First-principles data

Within hybrid DFT (HSE06), Sb-site Te (Te_{Sb}) in B4PAsSb2 [I-42m] (1 in 8) is found to have a computed max. energy gap near EF of 1.190 eV and a computed electronic gap between occupied and empty levels of 0.000 eV.
A neutral Sn vacancy defect (Vac_{Sn}) (site 3 of 3) in ordered SnS0.2Te0.8 [C2/m] (30-atom cell) was studied in hybrid DFT (HSE06), where its computed max. energy gap near EF equals 0.438 eV and its computed electronic gap between occupied and empty levels equals 0.000 eV.
P substituting for O (14-fold site) in La3SiN3O2 [Fmm2] (1 in 8) was studied in DFT (PBEsol), where its computed max. energy gap near EF equals 1.607 eV and its computed electronic gap between occupied and empty levels equals 0.000 eV.
MgLa2SnO6 [R-3] was studied in DD-RSH-CAM, where its computed max. energy gap near EF equals 7.056 eV and its computed electronic gap between occupied and empty levels equals 7.056 eV.
Ca substituting for Sn in Ruddlesden-Popper Ba2SnO4 [I4/mmm] (1 in 5) was studied in hybrid DFT (HSE06), where its computed max. energy gap near EF equals 3.166 eV, its computed electronic gap between occupied and empty levels equals 0.973 eV, its total spin magnetic moment of the cell equals 2 μ_B and its max. atomic spin moment ms equals 0.857 μ_B.
Within hybrid DFT (HSE06), a neutral Cl vacancy defect (Vac_{Cl}) (1-fold site) in Cs2TlCl5 [I4mm] (32-atom cell) is found to have a computed max. energy gap near EF of 1.912 eV, a computed electronic gap between occupied and empty levels of 1.116 eV, a total spin magnetic moment of the cell of 1 μ_B and a max. atomic spin moment ms of 0.257 μ_B.
Within hybrid DFT (HSE06), H substituting for O (next to 1 Ga and 2 Sc) in ScGaO3 [C2/c] (1 in 24) is found to have a computed max. energy gap near EF of 3.870 eV, a computed electronic gap between occupied and empty levels of 1.240 eV, a total spin magnetic moment of the cell of 1 μ_B and a max. atomic spin moment ms of 0.125 μ_B.
Within DD-r2SCANH, a neutral P vacancy defect (Vac_{P}) in indium phosphate [I4_1/amd] (36-atom cell) (remark: doubtful) is found to have a computed max. energy gap near EF of 4.248 eV. In experiments on undoped InPO4 (orthorhombic, Cmcm), the band gap is 4.5 eV.
A neutral In vacancy defect (Vac_{In}) (site 2 of 5) in In5GaP3As3 [Pm] (24-atom cell) was studied in TM, where its computed max. energy gap near EF equals 0.268 eV and its computed electronic gap between occupied and empty levels equals 0.000 eV.
O-site N (N_{O}) (2-fold site) in SrBi2TiO6 [R3] (16.7% N) was studied in BLYP, where its computed max. energy gap near EF equals 1.949 eV and its computed electronic gap between occupied and empty levels equals 0.000 eV.
Within DFT (PBEsol), a neutral N vacancy defect (Vac_{N}) (site 3 of 3) in Sc5AlN6 [P-3m1] (48-atom cell) is found to have a computed max. energy gap near EF of 0.217 eV and a computed electronic gap between occupied and empty levels of 0.000 eV.
MgCd2HgTe4 [I-42m] was studied in hybrid DFT (HSE06), where its computed max. energy gap near EF equals 1.532 eV and its computed electronic gap between occupied and empty levels equals 1.532 eV.
A neutral Cd vacancy (site 1 of 2) in Cd4Hg2SSe5 [R3] (24-atom cell) was studied in DFT (r2SCAN), where its computed max. energy gap near EF equals 0.704 eV and its computed electronic gap between occupied and empty levels equals 0.000 eV.
Within HSEsol, Zn-site Zr (Zr_{Zn}) in zinc aluminate spinel [Fd-3m] (1 in 8) (remark: doubtful: the moment doesn't fit the electron count, so bands are partly filled on this k-mesh) is found to have a computed max. energy gap near EF of 5.750 eV, a computed electronic gap between occupied and empty levels of 0.000 eV, a total spin magnetic moment of the cell of 1.75 μ_B and a max. atomic spin moment ms of 1.229 μ_B.
Se substituting for S (site 3 of 4) in Ca2GeS4 [P21] (1 in 16) was studied in DFT (PBEsol), where its computed max. energy gap near EF equals 2.184 eV and its computed electronic gap between occupied and empty levels equals 2.184 eV.
Within DFT (r2SCAN), O-site H (H_{O}) (site 1 of 2) in hexagonal barium titanate [P6_3/mmc] (1 in 18) is found to have a computed max. energy gap near EF of 2.421 eV and a computed electronic gap between occupied and empty levels of 0.000 eV. Experiment gives undoped BaTiO3 (perovskite, P4mm) a band gap of 3.3 eV (approximate).
Within hybrid DFT (HSE06), a neutral Si vacancy (site 3 of 9) in Ge7Si9 [Cm] (48-atom cell) is found to have a computed max. energy gap near EF of 0.417 eV and a computed electronic gap between occupied and empty levels of 0.000 eV.
O-site S (S_{O}) in FeC6N6H8O2 [C2/m] (1 in 4) was studied in HISS (remark: doubtful), where its computed max. energy gap near EF equals 4.474 eV.
P-site Sb (Sb_{P}) in a sheet of AgP2VS6 (1 in 4) was studied in TASK (remark: not the ground state; doubtful), where its computed max. energy gap near EF equals 0.947 eV.
Sb-site Bi (Bi_{Sb}) in CsSnSb [P3m1] (1 in 9) was studied in hybrid DFT (HSE06), where its computed max. energy gap near EF equals 0.393 eV and its computed electronic gap between occupied and empty levels equals 0.393 eV.
Within HSE06@PBE, Li-site Cd (Cd_{Li}) in antifluorite lithium sulfide (1 in 32) is found to have a computed max. energy gap near EF of 3.261 eV, a computed electronic gap between occupied and empty levels of 0.776 eV, a total spin magnetic moment of the cell of 1 μ_B and a max. atomic spin moment ms of 0.160 μ_B.
wurtzite-stannite Cu2ZnGeS4 [Pmn21] was studied in HISS, where its computed max. energy gap near EF equals 2.381 eV and its computed electronic gap between occupied and empty levels equals 2.381 eV. Experiment gives it a band gap of 2.1 eV (orthorhombic).
Within DSH, F substituting for O (next to 3 Bi) in MgBi4O8 [P-1] (1 in 16) (remark: doubtful) is found to have a computed max. energy gap near EF of 1.404 eV.
A neutral Se vacancy defect (Vac_{Se}) (site 4 of 5) in ZrSn4Se10 [P-3m1] (45-atom cell) was studied in rVV10, where its computed max. energy gap near EF equals 0.227 eV and its computed electronic gap between occupied and empty levels equals 0.227 eV.
A neutral Ga vacancy defect (Vac_{Ga}) (site 1 of 2) in Ga2AlN3 [C222_1] (48-atom cell) was studied in OFR2, where its computed max. energy gap near EF equals 1.506 eV and its computed electronic gap between occupied and empty levels equals 0.725 eV. Experiment gives Ga2AlN3 (alloy, P63mc) a band gap of 4.09 eV (film, photoluminescence peak).
A neutral In vacancy defect (Vac_{In}) (site 1 of 5) in In5AlNP5 [Cm] (24-atom cell) was studied in r2SCANh (remark: doubtful: the moment doesn't fit the electron count, so bands are partly filled on this k-mesh), where its computed max. energy gap near EF equals 0.581 eV, its computed electronic gap between occupied and empty levels equals 0.000 eV, its total spin magnetic moment of the cell equals 2 μ_B and its max. atomic spin moment ms equals 0.594 μ_B.
Within hybrid DFT (HSE06), N-site Se (Se_{N}) (site 3 of 3) in Mg2LaNbN4 [Pmn2_1] (1 in 16) is found to have a computed max. energy gap near EF of 1.719 eV, a computed electronic gap between occupied and empty levels of 0.928 eV, a total spin magnetic moment of the cell of 1 μ_B and a max. atomic spin moment ms of 0.256 μ_B.
Within HISS, Se-site Te (Te_{Se}) (site 2 of 2) in ordered HgS0.75Se0.25 [P3m1] (1 in 6) is found to have a computed max. energy gap near EF of 0.373 eV and a computed electronic gap between occupied and empty levels of 0.373 eV.
Within hybrid DFT (HSE06), Cu substituting for Fe (4-fold site) in H3Fe2O3Cl [R-3m] (1 in 8) (remark: doubtful) is found to have a computed max. energy gap near EF of 2.116 eV.
rubidium hydrosulfide [Cmcm] was studied in HSEsol, where its computed max. energy gap near EF equals 4.033 eV and its computed electronic gap between occupied and empty levels equals 4.033 eV.
Within HISS, Ba2SrO3 [Fddd] is found to have a computed max. energy gap near EF of 4.287 eV and a computed electronic gap between occupied and empty levels of 4.287 eV.
Within HISS, Ge-site Ta (Ta_{Ge}) in germanium disulfide [P4_2/nmc] (1 in 8) (remark: doubtful) is found to have a computed max. energy gap near EF of 0.876 eV, a total spin magnetic moment of the cell of 0.500 μ_B and a max. atomic spin moment ms of 0.225 μ_B. Experiment gives undoped GeS2 (amorphous) an optical gap of 3.2 eV (298 K, approximate).